DFT results

We ran r2SCAN meta-GGA on potassium hydride (P6$_3$/mmc, No. 194) and found that its calculated band gap E$_g$ is 3.59 eV.
When Mg2Zn2Si3As6S (P1) is calculated with r²SCANh, the calculated band gap E$_g$ is 2.40 eV.
We ran HSE06 hybrid DFT on ZnBa$_2$N$_2$ (I4/mmm, No. 139) and found that its calculated band gap E$_g$ is 1.34 eV.
When Bi$_2$BaLi$_2$K$_2$ (R$\bar{3}$m, No. 166) is calculated with HSE06+D3, the calculated band gap E$_g$ is 1.03 eV.
When Y4Si12O5 (P-3m1) is calculated with HSE06 hybrid DFT, the calculated band gap E$_g$ is 1.28 eV.
When ZrMg$_4$ (P$\bar{6}$m2, No. 187) is calculated with r2SCAN meta-GGA, the calculated band gap E$_g$ is 0.00 eV.
When GaGeSiP (R3m, No. 160) is calculated with G0W0 with spin-orbit coupling, the calculated band gap E$_g$ is 1.37 eV.
We ran HSE06 hybrid DFT on Nb$_4$MgSe$_8$ (F$\bar{4}$3m, No. 216) and found that its calculated band gap E$_g$ is 0.74 eV.
We ran r2SCAN meta-GGA on YHfPd6 (Fm-3m) and found that its calculated band gap E$_g$ is 0.00 eV.
When ScCrS3 (P6322) is calculated with HSE06 hybrid DFT, the calculated band gap E$_g$ is 1.95 eV.
In the lab, ZnV2O6 (C2/m) shows a band gap of 2.09 eV (powder, diffuse reflectance). When brannerite-type ZnV2O6 (C2/m) is calculated with r²SCANh, the calculated band gap E$_g$ is 3.61 eV.
When Sn$_{20}$Te$_9$S$_{30}$Cl$_{20}$ (P1, No. 1) is calculated with HSE06 hybrid DFT, the calculated band gap E$_g$ is 0.33 eV.
When AgCs$_2$SbSe$_4$ (P$\bar{1}$, No. 2) is calculated with HSE06 hybrid DFT, the calculated band gap E$_g$ is 1.78 eV.
When Lu2Cu4O5 (P21/m) is calculated with HSE06 hybrid DFT, the calculated band gap E$_g$ is 2.05 eV.
When RuFePb$_2$O$_6$ (I4mm, No. 107) is calculated with HSE06 hybrid DFT, the calculated band gap E$_g$ is 1.60 eV.
When Bi$_2$PTe$_3$IBr$_2$ (Cm, No. 8) is calculated with rev-vdW-DF2, the calculated band gap E$_g$ is 0.92 eV.